DFT results

[GGA-PBE] AuCu3-type Sn3Y, uniaxially strained by -3.6% along [111]: volume = 26.1 Å³ per atom
[PET-MAD-S 1.6 (machine-learned potential)] Al5As5Ga2P2 (R3m): bulk modulus = 70 GPa
[SevenNet-l3i5+D3(BJ) (machine-learned potential)] BiSbSe3 (R3m): bulk modulus = 39 GPa
[GGA-PBEsol] titanium mononitride (TiN) (P6_3/mmc), uniaxially strained by -1% along [11-20]: calculated band gap = 0.00 eV [lab value: unstrained TiN (rock-salt (B1), Fm-3m): band gap 0 eV (a metal, no gap)]
[PET-OMat-S (machine-learned potential)] intermetallic LuYCo4 (F-43m), uniaxially strained by -2% along [110]: volume = 14.9 Å³ per atom
[PW91] NbRuB (P-62m), -3% uniaxial strain along [11-20]: calculated band gap = 0.00 eV [lab value: unstrained NbRuB (Pmma): band gap 0 eV (a metal, no gap)]
[GGA-PBE] WGeSi (I4mm), +2.25% shear strain between [100] and [001]: density of states within about 0.2 eV of the Fermi level = 0.183 states/eV per atom, mean Fermi velocity = 4.733 10⁵ m/s, energy relative to the unstrained cell = 3.922 meV/atom, shear stress = 3.797 GPa
[GGA-PBEsol] Hf3BC2 (I4/mmm), at 16 GPa: density of states within about 0.2 eV of the Fermi level = 0.253 states/eV per atom
[GGA-PBEsol] AgTlGe2O6 (R-3), on the lattice of AgInGe2O6: calculated band gap = 0.49 eV
[GGA-PBEsol] hafnium tantalum chromium carbide (HfTa3Cr2C6) (C2), FM ordering: calculated band gap = 0.00 eV
[GGA-PBEsol] ZnSeO4 (F-43m) (remark: doubtful): density of states within about 0.2 eV of the Fermi level = 0.509 states/eV per atom
[r²SCAN] GeN8Si5 (I-4), (110) biaxial strain, ε = -1%: volume = 9.7 Å³ per atom